DFT results

At the r2SCAN meta-GGA level, ordered Mg<sub>1.5</sub>Zn<sub>0.5</sub>In (P4/mmm) shows a D(E) averaged from about 0.2 eV below to about 0.2 eV above E<sub>F</sub> of 0.376 states/eV per atom, an orientationally averaged unscreened plasma frequency of 9.153 eV, an ab-plane unscreened plasma frequency of 9.343 eV, an unscreened plasma frequency along c of 8.760 eV, a ρ<sub>0λ</sub> averaged over transport directions of 8.364 10⁻¹⁶ Ω m² and a basal-plane ρλ of 8.200 10⁻¹⁶ Ω m².
According to r2SCAN meta-GGA, Zn<sub>2</sub>SnSiAs<sub>4</sub> (I-4) has a formation energy from the elements of -0.27 eV atom⁻¹.
According to rVV10, TaW<sub>3</sub>Se<sub>7</sub>Te (P3m1) has a formation energy from the elements of -0.45 eV atom⁻¹.
At the SCAN level, Ti<sub>3</sub>VC<sub>2</sub>N<sub>2</sub> (R-3m) shows a D(E) averaged from about 0.2 eV below to about 0.2 eV above E<sub>F</sub> of 0.387 states/eV per atom.
At the rVV10 level, Cd2SnGeBr8 (P-1) shows a cell volume per atom of 30.8 Å³/atom.
When VSe (P63/mmc) is measured, the volume is 16.59 Å³/atom (diffraction). According to GGA-PBEsol, vanadium(II) selenide (P6<sub>3</sub>/mmc) (remark: not the ground state) has a cell volume per atom of 16.6 Å³/atom.
According to BEEF-vdW, Ga<sub>3</sub>AlSeTe<sub>3</sub>S<sub>2</sub> (Cm) (remark: doubtful: it includes the strain energy of another functional's geometry) has a formation energy from the elements of -0.50 eV atom⁻¹.
At the GGA-PBEsol level, Ca2ZnO3 (Immm) shows a formation energy from the elements of -2.38 eV atom⁻¹.
Experimentally, RbScO2 (P63/mmc) has a volume of 14.63 Å³/atom (diffraction). At the AM05 level, RbScO<sub>2</sub> (I-42d) shows a cell volume per atom of 19.0 Å³/atom.
According to BLYP, NiAs-type SnCu has a D(E) averaged from about 0.2 eV below to about 0.2 eV above E<sub>F</sub> of 0.363 states/eV per atom and an average Fermi velocity of 11.21 10⁵ m/s.
According to PET-MAD-S 1.6 (machine-learned potential), ordered HgSe<sub>0.75</sub>Te<sub>0.25</sub> (R-3m) has a cell volume per atom of 25.0 Å³/atom.
According to GGA-PBEsol, FrCs<sub>2</sub>I<sub>3</sub>Br<sub>6</sub> (C2/m) (in the FrCs<sub>2</sub>I<sub>3</sub>Cl<sub>6</sub> lattice) has a lowest optical phonon frequency at Γ (imaginary shown as negative) of 27.98 cm-1, a mean electronic dielectric constant ε<sub>∞</sub> of 4.473 and a static refractive index n(0) averaged over directions of 2.115.
At the HISS level, CuTiSn (P63mc) shows a calculated E<sub>gap</sub> of 0.00 eV.
At the B3PW91 level, LiTiIrSn (F-43m) shows a calculated min. direct gap of 2.607 eV.
According to DFT-LDA, Sc<sub>2</sub>Zr<sub>2</sub>SiGe<sub>3</sub>As<sub>4</sub> (Fmm2) has a D(E) averaged from about 0.4 eV below to about 0.4 eV above E<sub>F</sub> of 0.529 states/eV per atom.
According to HSE06 hybrid DFT, Sc<sub>2</sub>O<sub>2</sub>Se (P-3m1) has a calculated E<sub>gap</sub> of 2.09 eV.